Computed values

Calculations on Li2ClBr (P3m1) (+2% biaxial strain in the (0001) plane) with revPBE+D3(BJ) yield an energy relative to the unstrained cell of 1.846 meV/atom and a mean in-plane stress, positive in tension of 0.685 GPa. Calculations on FeAuNi2 (Pmma, No. 51) with revPBE yield a density of states within about 0.2 eV of the Fermi level of 0.879 states/eV per atom, a spin polarisation near the Fermi level of -59.11 % and a largest spin moment on one atom of 3.064 μB. Calculations on BaSnS2 (P2_1/c, No. 14) with LDA yield a shortest distance from S to its first shell of neighbours of 2.508 Å and a longest distance from S to its first shell of neighbours of 2.604 Å. Calculations on K2PtC2 (P-3m1, No. 164) with CHGNet 0.3.0 (machine-learned potential) yield a volume of 24 Å³/atom. With HSE06, we obtain for RbSrClI2 (P4/mmm, No. 123) (at a pressure of 4 GPa) a calculated smallest direct gap of 5.017 eV. Calculations on Mg2PCl (R3m, No. 160) with HSE06 yield a calculated smallest direct gap of 1.003 eV. With LDA, we obtain for wurtzite CdS (P63mc) (-1.6% biaxial strain in the (0001) plane) an energy relative to the unstrained cell of 3.917 meV/atom and a mean in-plane stress, positive in tension of -1.616 GPa. With PBE, we obtain for ordered Hf0.5Zr0.5Si (P2_1/m, No. 11) (biaxial ε∥ = -0.5%, (001) plane) a calculated band gap of 0.0 eV. With PBEsol, we obtain for an atomically thin sheet of InGaSSe (remark: doubtful) an ionization potential of 5.7 eV. With PBE, we obtain for an atomically thin sheet of C (ε_biax = +2.4% in plane) a mean distance to the nearest neighbour of 1.458 Å, a height between the outermost atoms of 0.000 Å, a shortest distance from C to its first shell of neighbours of 1.458 Å and a longest distance from C to its first shell of neighbours of 1.458 Å. With HSE06@PBE, we obtain for HgZn5Se6 (Pm, No. 6) (+2% equibiaxial strain in (001), other strain components zero) a calculated band gap of 1.5 eV. With HSE06@PBE, we obtain for TaSbO5 (Pm, No. 6) (at a pressure of 12 GPa) a calculated band gap of 4.6 eV. With PET-OMat-S (machine-learned potential), we obtain for TaMoSe4 (P-3m1, No. 164) (remark: doubtful: it includes the strain energy of another functional's geometry) a formation energy of -0.7 eV/atom. With PBE0@PBE, we obtain for GeCS4 (I-4, No. 82) a calculated smallest direct gap of 4.004 eV. With r2SCAN, we obtain for cubic CdSe (F-43m, No. 216) a volume of 29 Å³/atom. As measured, CdSe (P63mc) has a volume of 28.05 Å³/atom (diffraction). Calculations on CsNiI3 (P6_3/mmc, No. 194) with r2SCANh yield a calculated smallest direct gap of 2.514 eV and a largest spin moment on one atom of 1.501 μB. Experiment gives it an optical gap of 1.47 eV (powder, diffuse reflectance). With MS2, we obtain for gray antimony (Sb) (remark: doubtful: the k-mesh, or the interpolation on it, may be too coarse) a density of states within about 0.4 eV of the Fermi level of 0.222 states/eV per atom. With RPBE+D3, we obtain for stannite Cu2HgGeS4 (uniaxial strain ∥ [110]: +2.25%, transverse dimensions constant) (remark: doubtful: the gap is so narrow that the bands may be crossed or inverted) a calculated band gap of 0.0 eV. Measurements on unstrained Cu2HgGeS4 (high-temperature orthorhombic, Pmn21) find a band gap of 1.6 eV. Calculations on Ge2ScInS5 (P3m1, No. 156) with LDA yield a volume of 20 Å³/atom. With PET-OMAD-S+D3(BJ) (machine-learned potential), we obtain for ordered Ga0.5Al0.5As (P3m1, No. 156) (biaxial ε∥ = +0.75%, (0001) plane) an energy relative to the unstrained cell of 1.201 meV/atom and a mean in-plane stress, positive in tension of 1.140 GPa. Calculations on Pb2ZrGeO6 (Amm2, No. 38) (biaxial ε∥ = -3.6%, (100) plane) with revPBE yield a volume of 14 Å³/atom. With rSCAN, we obtain for In2PAs (R3m) a calculated band gap of 0.4 eV. With PBEsol, we obtain for AlBN2 (P3m1, No. 156) (biaxial ε∥ = +3%, (0001) plane) an electron effective mass of 0.88 m_e. With r2SCAN, we obtain for Pb2ZrSiO6 (Amm2, No. 38) a calculated band gap of 2.8 eV.